DFT results

## rutile SnO2 (P4_2/mnm), +2.4% biaxial strain in the (110) plane
LAK results
average volume per atom: 12.7 Å³/atom
measured: unstrained SnO2 (P42/mnm): volume = 11.91 Å³/atom (diffraction)

## Fe6PtCo (P4/mmm), +1.5% biaxial strain in the (110) plane
PBEsol results
average volume per atom: 11.9 Å³/atom

## C54 TiSi2 (Fddd), +2% uniaxial strain along [010]
PET-OMat-S (machine-learned potential) results
average volume per atom: 14.4 Å³/atom
measured: unstrained TiSi2 (Fddd): volume = 14.14 Å³/atom (diffraction)

## Mg3PAs (Cmme)
PBEsol results
average volume per atom: 22.4 Å³/atom

## cubic BaPbO3 (Pm-3m)
PBE results
average volume per atom: 16.4 Å³/atom
measured: BaPbO3 (C2/m): volume = 15.47 Å³/atom (diffraction)

## CdZn3S3Se (Cm), -0.8% biaxial strain in the (001) plane
Stillinger-Weber (force field) results
average volume per atom: 21.6 Å³/atom

## Ru2PtAgAl (I4mm), +4.5% uniaxial strain along [110]
MACE-MPA-0 (machine-learned potential) results
average volume per atom: 15.0 Å³/atom

## FeCoO2 (P4/mmm), -0.75% biaxial strain in the (001) plane
PET-OMat-S (machine-learned potential) results
remark: not the ground state
average volume per atom: 10.2 Å³/atom

## TiMoSi2 (Pmm2), -1.5% biaxial strain in the (001) plane
MACE-MPA-0 (machine-learned potential) results
remark: doubtful: it relaxed to a cell whose proportions differ from the given one's by over 8%
average volume per atom: 14.2 Å³/atom

## Ba2HfPbO6 (P4/mmm), at 8 GPa
PW91 results
average volume per atom: 14.9 Å³/atom

## alpha-quartz SiO2
PBE results
average volume per atom: 12.8 Å³/atom
measured: volume = 12.56 Å³/atom (diffraction)

## Ca2TiSiO6 (P4/mmm), -2.25% uniaxial strain along [001]
MACE-MPA-0 (machine-learned potential) results
average volume per atom: 10.4 Å³/atom
measured: unstrained Ca2TiSiO6 (Fm-3m): volume = 10.17 Å³/atom (diffraction)

## Mg2Cd3Hg3S8 (P222)
vdW-DF-cx results
average volume per atom: 25.0 Å³/atom

## fluorite TiO2 (Fm-3m)
Buckingham (force field) results
average volume per atom: 9.3 Å³/atom
measured: TiO2 (P42/mnm): volume = 10.39 Å³/atom (diffraction)

## Ir4GeSi3 (Pm)
PBE results
average volume per atom: 14.8 Å³/atom

## Hg4SeTe3 (P-43m), -1.2% uniaxial strain along [111]
SevenNet-0+D3(BJ) (machine-learned potential) results
average volume per atom: 33.5 Å³/atom

## ScPb2TaO6 (Amm2), -1% uniaxial strain along [001]
r2SCAN+rVV10 results
average volume per atom: 13.6 Å³/atom

## Ag2Ga (P-62m), at 3 GPa
LDA results
average volume per atom: 15.5 Å³/atom

## PbSe (Fm-3m), at 4 GPa
PBEsol results
average volume per atom: 26.6 Å³/atom
measured: PbSe (Fm-3m) at ambient pressure: volume = 28.45 Å³/atom (120 K, diffraction)

## Li2La2Si3O10 (I4/mmm)
r2SCAN results
average volume per atom: 10.4 Å³/atom

## AgZn2InSe4 (I-42m), at 0.5 GPa
PBE results
average volume per atom: 25.9 Å³/atom

## Sn2GeSi (R3m)
GFN1-xTB (tight binding) results
average volume per atom: 27.9 Å³/atom

## AsF5 (I4/m), at 2 GPa
PBE+D3(BJ) results
average volume per atom: 12.2 Å³/atom
measured: AsF5 (P63/mmc) at ambient pressure: volume = 15.42 Å³/atom (diffraction)

## AlBNAs (R3m)
PBEsol results
average volume per atom: 12.4 Å³/atom

## KLaHfO4 (P4/nmm)
PBEsol results
average volume per atom: 15.5 Å³/atom

## LaOCl (P4/nmm)
LDA results
average volume per atom: 18.3 Å³/atom
measured: volume = 19.46 Å³/atom (diffraction)

## IrAl2 (P4/mmm), +0.5% uniaxial strain along [110]
LDA results
average volume per atom: 16.6 Å³/atom

## Zn6SSe5 (R3)
r2SCAN results
average volume per atom: 22.2 Å³/atom

## HfZr3C4 (Pm-3m), -2% uniaxial strain along [111]
r2SCAN results
average volume per atom: 12.8 Å³/atom

## PbSn4S5 (I4/mmm), +1.5% biaxial strain in the (001) plane
PBEsol results
average volume per atom: 24.8 Å³/atom

## MnCoPd (P3m1)
PBE results
average volume per atom: 13.6 Å³/atom

## Ga2AlAs3 (Imm2), +1% uniaxial strain along [010]
GFN1-xTB (tight binding) results
average volume per atom: 23.3 Å³/atom